First-principles data

Q: What does r²SCAN give for zincblende germanium carbide?
A: The average volume per atom is 12 Å^3/atom.

Q: What does PET-OMat-S (machine-learned potential) give for Nb$_{3}$WO$_{8}$ (#21)?
A: The average volume per atom is 13 Å^3/atom.

Q: What does SevenNet-0 (machine-learned potential) give for Ti2BiAlO6 (R3)?
A: The average volume per atom is 11 Å^3/atom.

Q: What does GFN1-xTB (tight binding) give for SiGe$_{3}$ (#115)?
A: The average volume per atom is 24 Å^3/atom.

Q: What does GGA-PBEsol give for MgCd$_{2}$ZnS$_{4}$ (#156)?
A: The average volume per atom is 23 Å^3/atom.

Task: estimate the r²SCAN result for SnPbSi$_{4}$C$_{5}$Ge (#8).
Answer: average volume per atom 14 Å^3/atom

Task: estimate the PET-OMat-S (machine-learned potential) result for RhCo (#166).
Answer: average volume per atom 13 Å^3/atom

Q: What does AM05 give for V3SnO8 (Immm)?
A: The average volume per atom is 10 Å^3/atom.

Q: What does revPBE give for VMoNi4 (C2/m)?
A: The average volume per atom is 12 Å^3/atom.

Task: estimate the rigid-ion Morse (force field) result for Sn$_{3}$GeO$_{8}$ (#21).
Answer: average volume per atom 12 Å^3/atom

Task: estimate the optB88-vdW result for Hf$_{2}$Ti$_{2}$N$_{4}$BrCl$_{3}$ (#6).
Answer: average volume per atom 19 Å^3/atom

Experiment gives Zn (P63/mmc) a volume of 15.21 Å³/atom (diffraction).
Task: estimate the GGA-PBE result for fcc zinc metal.
Answer: average volume per atom 15 Å^3/atom